Simulation summary

When Fe₅Si [P-3m1] is calculated with DFT (PBEsol), the unit-cell edge length a is 3.926 Å, the unit-cell parameter c is 4.810 Å, the mass density is 7.948 g/cm³, the mean distance to the closest neighbouring atom is 2.402 Å, the d_min(Fe–first shell) is 2.400 Å and the maximum distance from Fe to its first-shell neighbors is 2.406 Å.
When Ni₃Fe [Pmmn] (-1% (001) biaxial strain) is calculated with DFT (PBEsol), the unit-cell edge length a is 3.957 Å, the b is 4.889 Å, the unit-cell parameter c is 4.325 Å, the mass density is 9.205 g/cm³, the mean distance to the closest neighbouring atom is 2.433 Å and the d_min(Ni–first shell) is 2.430 Å.
We ran DFT (PBEsol) on Co₄Si [I4/m] (parallel spins) and found that its unit-cell edge length a is 5.429 Å, its unit-cell parameter c is 3.479 Å, its mass density is 8.544 g/cm³ and its mean distance to the closest neighbouring atom is 2.406 Å.
We ran DFT (PBEsol) on Ti₈CoPd₃ [P4/mmm] and found that its unit-cell edge length a is 3.032 Å, its unit-cell parameter c is 19.68 Å, its mass density is 6.986 g/cm³ and its mean distance to the closest neighbouring atom is 2.675 Å.
We ran DFT (PBEsol) on Pb₃Sn₂HgS₆ [C2/m] and found that its unit-cell edge length a is 17.69 Å, its b is 4.131 Å, its unit-cell parameter c is 8.233 Å, its mass density is 7.148 g/cm³, its mean distance to the closest neighbouring atom is 2.766 Å and its angle between the a and c axes of the conventional cell is 104.8 deg.
We ran rev-vdW-DF2 on TiMnTe₄ [P-3m1] (+3% (0001) biaxial strain) and found that its unit-cell edge length a is 3.877 Å, its unit-cell parameter c is 12.21 Å, its mass density is 6.404 g/cm³, its mean distance to the closest neighbouring atom is 2.735 Å, its d_min(Ti–first shell) is 2.790 Å and its maximum distance from Ti to its first-shell neighbors is 2.790 Å.
As measured, SnO2 (cassiterite, P42/mnm) has a density of 6.992 g/cm³ (X-ray density). When SnO₂ [I4/m] is calculated with r2SCAN meta-GGA, the unit-cell edge length a is 10.67 Å, the unit-cell parameter c is 3.197 Å, the mass density is 5.501 g/cm³, the mean distance to the closest neighbouring atom is 2.057 Å, the d_min(Sn–first shell) is 2.046 Å and the maximum distance from Sn to its first-shell neighbors is 2.111 Å.
As measured, CH4N2S (Pmc21) has a = 8.519 Å (123 K, diffraction, on the paper's own axes). When CH₄N₂S [Pmc2₁] (at 1 GPa) is calculated with HSE06+D3, the unit-cell edge length a is 8.336 Å, the b is 5.418 Å, the unit-cell parameter c is 7.144 Å, the mass density is 1.567 g/cm³, the mean distance to the closest neighbouring atom is 1.138 Å and the d_min(N–first shell) is 1.010 Å.
We ran r2SCAN meta-GGA on Ta4NbMo [Amm2] and found that its unit-cell edge length a is 4.668 Å, its b is 3.270 Å, its unit-cell parameter c is 13.84 Å, its mass density is 14.35 g/cm³ and its mean distance to the closest neighbouring atom is 2.783 Å.
We ran HSE06 hybrid DFT on MgZnSSe [P6₃mc] and found that its unit-cell edge length a is 4.028 Å, its unit-cell parameter c is 13.04 Å, its mass density is 3.637 g/cm³ and its mean distance to the closest neighbouring atom is 2.404 Å.
When V3MnIr4 [Cmmm] is calculated with r2SCAN meta-GGA (remark: doubtful), the unit-cell edge length a is 7.154 Å, the b is 7.828 Å, the unit-cell parameter c is 3.941 Å, the mass density is 14.69 g/cm³ and the mean distance to the closest neighbouring atom is 2.614 Å.
As measured, unstrained Al2TiO5 (phase not stated) has a density of 3.67 g/cm³ (298 K, orthorhombic). We ran HSE06 hybrid DFT on Al2TiO5 [Pnnm] (+2% biaxial strain in the (010) plane) and found that its unit-cell edge length a is 7.990 Å, its b is 8.071 Å, its unit-cell parameter c is 5.928 Å, its mass density is 3.159 g/cm³, its mean distance to the closest neighbouring atom is 1.832 Å and its d_min(Ti–first shell) is 1.773 Å.